| crystal | space group | system | functional | result | experiment |
|---|---|---|---|---|---|
| NaScPt2Cd4 | P4/mmm | - | r2SCAN meta-GGA | V/N 18.5 A^3/atom | - |
| orthorhombic BaInBi2 | Imm2, orthorhombic | - | DFT (PBE) | crystallographic density D_x 7.69 g/cc; energy above the lowest-energy combination of other phases 35 meV per atom; cohesive energy of the solid 2.78 eV atom⁻¹; DOS(E_F) 0.44 per eV per atom | - |
| monoclinic ZrTe3 | P21/m, monoclinic | - | vdW-DF-cx | magnetic moment per atom 0.00 μ_B/atom | - |
| hexagonal MgRh6Si4 | P-6m2, hexagonal | - | r2SCAN meta-GGA | bulk modulus B 214 GPa | - |
| cubic RbTiCl3 | Pm-3m, cubic | - | r²SCAN+U+rVV10 | crystallographic density D_x 3.06 g/cc; energy above the lowest-energy combination of other phases -34 meV per atom | - |
| trigonal La2IrPtAs2 | P-3m1, trigonal | - | r2SCAN meta-GGA | crystallographic density D_x 10.07 g/cc; energy above the lowest-energy combination of other phases 49 meV per atom; cohesive energy of the solid 5.70 eV atom⁻¹; DOS(E_F) 0.66 per eV per atom | - |
| Mn2ZnPo4 | Fd-3m | transition: Curie | PBE linear response, Monte Carlo | T_C (linear response) 365 K | - |
| orthorhombic Ba2Mn3ZnP4 | C222, orthorhombic | - | r2SCAN meta-GGA | formation energy -0.98 eV atom⁻¹ | - |
| hexagonal Li3P | - | - | AFQMC on the volume (against r²SCAN) | AFQMC volume correction -0.7 % | - |
| vacancy-ordered double perovskite Rb2PdBr6 | - | - | HSEsol | V/N 30.9 A^3/atom | volume 27.94 Å³/atom (diffraction) |
| hexagonal ThRhAl | P-62m, hexagonal | - | r2SCAN meta-GGA | crystallographic density D_x 9.76 g/cc; energy above the lowest-energy combination of other phases -63 meV per atom; cohesive energy of the solid 5.94 eV atom⁻¹; DOS(E_F) 0.55 per eV per atom | - |
| cubic ScCd3 | Pm-3m, cubic | - | r2SCAN meta-GGA | formation energy -0.22 eV atom⁻¹ | - |